Calculated properties

[DFT-r2SCAN] AlScLa2O6 in I4/m, #87: conduction-band effective mass = 0.67 m_e
[DFT-r2SCAN] Ga4Ti5 in P63/mcm, #193, -1.6% biaxial strain in the (0001) plane: V/N = 15.5 Å3/atom; vs observed: unstrained Ga4Ti5 (P63/mcm): volume 16.21 Å³/atom (diffraction)
[DFT-PBEsol] β-pyrochlore Os2CsO6, -3% biaxial strain in the (001) plane: electronic density of states near the Fermi level (within about 0.4 eV) = 0.568 states/eV per atom, strain energy per atom = 23.13 meV per atom, half-trace of the in-plane stress tensor (compression negative) = -8.654 GPa
[DFT-r2SCAN] SnSiO4 in P21, #4, +3.6% uniaxial strain along [100]: lattice parameter a = 5.513 angstrom, cell parameter along the b axis = 4.239 angstrom, c = 7.672 angstrom, density = 3.904 g cm⁻³, ⟨dNN⟩ = 1.736 angstrom, shortest Si nearest-neighbour distance = 1.614 angstrom
[PBE+D3(BJ)] CdI2-type nickel dioxide, +1% biaxial strain in the (0001) plane (remark: doubtful): total (electronic + ionic) dielectric constant = 16.4
[PW91] PtFeMn in P3m1, #156, on the lattice of MnFeNi: electronic density of states near the Fermi level (within about 0.2 eV) = 1.070 states/eV per atom, avg. Fermi velocity vF = 3.741 10⁵ m/s
[DFT-PBEsol] A15 AuNb3, +3% uniaxial strain along [110]: electronic density of states near the Fermi level (within about 0.2 eV) = 1.401 states/eV per atom, strain energy per atom = 6.487 meV per atom, uniaxial stress (tension positive) = 4.505 GPa
[DFT-PBE] MoWO6 in P21/m, #11, +2% biaxial strain in the (001) plane, other dimensions held: calculated Eg (direct) = 2.493 eV